B1 ScS | MACE-MPA-0 (machine-learned potential) (remark: without LO-TO splitting) | maximum zone-center phonon frequency (no LO-TO splitting) 283 cm-1
α-Si3N4 [P31c], -2.4% biaxial strain in the (0001) plane | r2SCAN+D3(BJ)-ATM (remark: without LO-TO splitting) | maximum zone-center phonon frequency (no LO-TO splitting) 1089 cm-1 [expt.: unstrained Si3N4 (P31c): highest zone-centre phonon 1034 cm⁻¹ (powder, Raman spectroscopy at room temperature)]
L10 PdPt, +1.5% biaxial strain in the (001) plane, other dimensions held | PBE (remark: without LO-TO splitting) | maximum zone-center phonon frequency (no LO-TO splitting) 186 cm-1
tetragonal TlCr2 [I4/mmm, #139], +1% uniaxial strain along [001] | r2SCAN (remark: without LO-TO splitting) | maximum zone-center phonon frequency (no LO-TO splitting) 341 cm-1
WSeTe, sheet | LDA (remark: without LO-TO splitting) | maximum zone-center phonon frequency (no LO-TO splitting) 286 cm-1
tetragonal Zn4BaSi3 [P4/mmm, #123] | SevenNet-l3i5 (machine-learned potential) (remark: without LO-TO splitting) | maximum zone-center phonon frequency (no LO-TO splitting) 307 cm-1
SnS2, sheet | PET-OMat-S+D3(BJ) (machine-learned potential) (remark: without LO-TO splitting) | maximum zone-center phonon frequency (no LO-TO splitting) 358 cm-1
monoclinic Be3CdTe4 [Cm, #8] | PBEsol (remark: without LO-TO splitting) | maximum zone-center phonon frequency (no LO-TO splitting) 485 cm-1